hexagonal AgZn5 (P-62m) / r2SCAN / lattice constant a 4.816 Å / lattice constant c 4.332 Å / density 8.296 g/cm³ / mean distance to the nearest neighbour 2.687 Å
tetragonal CdSiN2 (I-42d), -2.25% isotropic strain within the (001) plane / r2SCAN / lattice constant a 4.704 Å / lattice constant c 8.414 Å / density 6.013 g/cm³ / mean distance to the nearest neighbour 1.870 Å / shortest distance from N to its first shell of neighbours 1.741 Å / longest distance from N to its first shell of neighbours 1.741 Å
trigonal Mo2Ru3Ni (P3m1) / r2SCAN / lattice constant a 2.721 Å / lattice constant c 12.89 Å / density 11.12 g/cm³ / mean distance to the nearest neighbour 2.632 Å / shortest distance from Ru to its first shell of neighbours 2.570 Å / longest distance from Ru to its first shell of neighbours 2.737 Å
tetragonal BaCu2O2 (I41/amd) / HSE06 / lattice constant a 5.755 Å / lattice constant c 10.04 Å / density 5.918 g/cm³ / mean distance to the nearest neighbour 1.993 Å / shortest distance from O to its first shell of neighbours 1.835 Å / longest distance from O to its first shell of neighbours 1.835 Å; vs observed: a = 5.722, c = 10.064 Å (diffraction)
GaAlN2 (P3m1), at 9 GPa / PBEsol / lattice constant a 3.103 Å / lattice constant c 5.022 Å / density 4.945 g/cm³ / mean distance to the nearest neighbour 1.882 Å / shortest distance from Al to its first shell of neighbours 1.872 Å / longest distance from Al to its first shell of neighbours 1.879 Å
rhombohedral ordered Sn0.4Ge0.6S0.4Se0.6 (R3m), -2.25% [0001] uniaxial strain / r2SCAN / lattice constant a 3.971 Å / lattice constant c 53.27 Å / density 5.180 g/cm³ / mean distance to the nearest neighbour 2.670 Å / shortest distance from Sn to its first shell of neighbours 2.692 Å / longest distance from Sn to its first shell of neighbours 3.324 Å
tetragonal Sr2As (I4/mmm) / r2SCAN / lattice constant a 4.837 Å / lattice constant c 16.87 Å / density 4.209 g/cm³ / mean distance to the nearest neighbour 3.185 Å / mean distance from As to its 9 nearest neighbours 3.378 Å
monoclinic TiPtSSe3 (Pm), +0.75% isotropic strain within the (100) plane / r²SCAN+D3(BJ) / lattice constant a 5.841 Å / lattice constant b 3.610 Å / lattice constant c 6.000 Å / density 6.720 g/cm³ / mean distance to the nearest neighbour 2.426 Å / shortest distance from Ti to its first shell of neighbours 2.296 Å
orthorhombic ordered Sc0.75In0.25N (Pmmm) / r2SCAN / lattice constant a 3.224 Å / lattice constant b 4.557 Å / lattice constant c 6.417 Å / density 5.384 g/cm³ / mean distance to the nearest neighbour 2.256 Å / shortest distance from Sc to its first shell of neighbours 2.228 Å
orthorhombic BeCd2S3 (Cmc21) / r2SCAN / lattice constant a 11.75 Å / lattice constant b 6.796 Å / lattice constant c 6.311 Å / density 4.351 g/cm³ / mean distance to the nearest neighbour 2.258 Å / mean distance from Be to its 4 nearest neighbours 2.130 Å
orthorhombic Ta2NbVN4 (Pmm2) / r2SCAN / lattice constant a 2.905 Å / lattice constant b 5.647 Å / lattice constant c 5.018 Å / density 11.33 g/cm³ / mean distance to the nearest neighbour 2.172 Å
rhombohedral Li2YO6I (R-3), pressure: 16 GPa / r2SCAN / lattice constant a 4.939 Å / lattice constant c 14.68 Å / density 5.231 g/cm³ / mean distance to the nearest neighbour 1.882 Å / shortest distance from Li to its first shell of neighbours 1.848 Å / longest distance from Li to its first shell of neighbours 1.848 Å
orthorhombic AlNbO4 (Pnc2), +1.6% [100] uniaxial strain / HSE06 / lattice constant a 4.885 Å / lattice constant b 4.558 Å / lattice constant c 5.444 Å / density 5.037 g/cm³ / mean distance to the nearest neighbour 1.893 Å / shortest distance from Al to its first shell of neighbours 1.858 Å
monoclinic Sr2SiO4 (P21/m), pressure: 4 GPa / r2SCAN / lattice constant a 5.408 Å / lattice constant b 5.559 Å / lattice constant c 6.928 Å / density 4.535 g/cm³ / mean distance to the nearest neighbour 1.868 Å / mean distance from the Si site to its 4 nearest neighbours 1.631 Å; vs observed: Sr2SiO4 (phase not stated) at ambient pressure: density = 4.5 g/cm³
trigonal B3PAsSb (P3m1), +1.6% [0001] uniaxial strain / r2SCAN / lattice constant a 3.436 Å / lattice constant c 8.594 Å / density 4.914 g/cm³ / mean distance to the nearest neighbour 2.059 Å / shortest distance from Sb to its first shell of neighbours 2.177 Å / longest distance from Sb to its first shell of neighbours 2.316 Å
orthorhombic V3W2 (Fmmm) / r2SCAN / lattice constant a 4.330 Å / lattice constant b 4.337 Å / lattice constant c 15.13 Å / density 12.17 g/cm³ / mean distance to the nearest neighbour 2.636 Å / mean distance from W to its 8 nearest neighbours 2.646 Å
Ge6SiC (P3m1), +1.5% biaxial strain in the (0001) plane / r2SCAN / lattice constant a 3.870 Å / lattice constant c 12.49 Å / density 4.878 g/cm³ / mean distance to the nearest neighbour 2.280 Å / shortest distance from Si to its first shell of neighbours 2.378 Å / longest distance from Si to its first shell of neighbours 2.391 Å
cubic CaWF6 (Fm-3m) / r2SCAN / lattice constant a 8.411 Å / density 3.772 g/cm³ / mean distance to the nearest neighbour 1.997 Å
wurtzite-stannite MgCu2SiSe4, -2.4% [010] uniaxial strain / r2SCAN / lattice constant a 8.039 Å / lattice constant b 6.619 Å / lattice constant c 6.542 Å / density 4.726 g/cm³ / mean distance to the nearest neighbour 2.351 Å / shortest distance from Mg to its first shell of neighbours 2.549 Å; vs observed: MgCu2SiSe4 (Pmn21): a = 7.953, b = 6.797, c = 6.507 Å (293 K, diffraction, on the paper's own axes); unstrained MgCu2SiSe4 (orthorhombic, Pmn21): density = 4.676 g/cm³ (single crystal, calculated from X-ray cell)
ZrSn2S2Se4 (P3m1), +2.4% uniaxial strain along [0001] / r²SCAN+D3(BJ) / lattice constant a 3.760 Å / lattice constant c 18.76 Å / density 5.121 g/cm³ / mean distance to the nearest neighbour 2.647 Å / shortest distance from S to its first shell of neighbours 2.571 Å / longest distance from S to its first shell of neighbours 2.605 Å
trigonal Y3Sb2Te (P-3m1) / r2SCAN / lattice constant a 4.386 Å / lattice constant c 10.73 Å / density 5.924 g/cm³ / mean distance to the nearest neighbour 3.070 Å
tetragonal Mg4AuCu (I422) / r2SCAN / lattice constant a 6.500 Å / lattice constant c 5.355 Å / density 5.250 g/cm³ / mean distance to the nearest neighbour 2.735 Å
orthorhombic GeO2 (Pnma) / r2SCAN (remark: doubtful: two programs disagree under PBEsol) / lattice constant a 4.847 Å / lattice constant c 8.094 Å / mean distance to the nearest neighbour 1.778 Å
stannite Cu2HgGeS4 (I-42m) / r2SCAN / lattice constant a 5.507 Å / lattice constant c 10.49 Å / density 5.515 g/cm³ / mean distance to the nearest neighbour 2.305 Å; vs observed: a = 5.49, c = 10.55 Å (stannite, 300 K), density = 5.5339 g/cm³ (low-temperature tetragonal, calculated from X-ray cell)